DFT results

crystal & theory & remark & highest Γ-point phonon frequency [cm^-1] & experiment \\
\hline
α-titanium aluminium carbide 312 & PBEsol & without LO-TO splitting & 673 & highest zone-centre phonon 663 cm⁻¹ (by Raman scattering) \\